Simulation summary

r²SCAN+rVV10 gives GeSi7 in I-43m, #217 a magnetic moment of 0.0 μB per atom. RPBE predicts that a TmZnAlGe2(10-11) slab in P3m1, #156 (slab: large) has a RPBE-calculated adsorption energy E_ads for OH of -0.98 eV. DFT (r2SCAN) predicts that CaNi3Al2 in Cmmm, #65 has a theoretical electronic band gap of 0.0 eV. DFT (r2SCAN) gives full-Heusler ScPd2Sn a magnetic moment of 0.0 μB per atom. DFT (r2SCAN) predicts that K2ZnGeH(SH)S3 in P-1, #2 has a formation energy per atom of -0.8 eV per atom. r²SCAN+rVV10 predicts that SrZnB2O5 in C2, #5 has a volume of 12 Å^3/atom. r²SCAN+rVV10 gives GdIrCu in Imma (remark: the magnetic order is undecided) a magnetic moment of 2.4 μB per atom. DFT (r2SCAN) gives a BaSr7Al12O24Se2(01-12) slab in R3m, #160 (remark: may be polar) a surface formation energy of 1.2 J/m2. DFT (r2SCAN) gives Ba4GeAs4 in P-43n, #218 a density of 5.01 g/cm3, a formation energy with respect to competing phases of -15 meV per atom and an E_coh of 3.81 eV per atom. Experimentally, it has a density of 5.04 g/cm³ (single crystal, measured density). DFT (r2SCAN) predicts that a Ta11Pt4(101) slab in P4_2/mnm, #136 has a surface formation energy of 2.8 J/m2. derived from HSE06, and from the study of self-trapping (r²SCAN+rVV10, with the carrier's self-interaction removed), with any spin-orbit correction gives CuC6O2NH4 in Fdd2 a theoretical band gap (including any spin-orbit correction) minus the self-trapped hole level depth of 0.97 eV. DFT (r2SCAN) predicts that Na2Ti6O13 (disodium hexatitanate) in C2/m, #12 has a volume of 12 Å^3/atom. When it is measured, the volume is 12.20 Å³/atom (diffraction). the study of a defect (r²SCAN+rVV10, against HSE06's band edges) predicts that interstitial C in MgIn2SnAs4 in I-42m has a mid-gap defect formation energy in the most favourable chemical-potential limit of 4.54 eV and a ΔEf of the interstitial (EF at mid-gap, μ of the pure element) of 4.54 eV. DFT (r2SCAN) predicts that Mg3N2 in P-3m1 has a density of 2.93 g/cm3 and an E_coh of 3.73 eV per atom. As measured, Mg3N2 (Ia-3) has a density of 2.71 g/cm³ (specific gravity) and a cohesive energy of 442.96 kcal/mol (enthalpy of atomisation at 298.15 K). r²SCAN+rVV10 gives TiNi2Cu in Pmmn, #59 a B0 of 200 GPa. RPBE predicts that a Hf2Nb2C3(31-1) slab in C2/m, #12 has a RPBE-calculated adsorption energy E_ads for CO of -1.80 eV.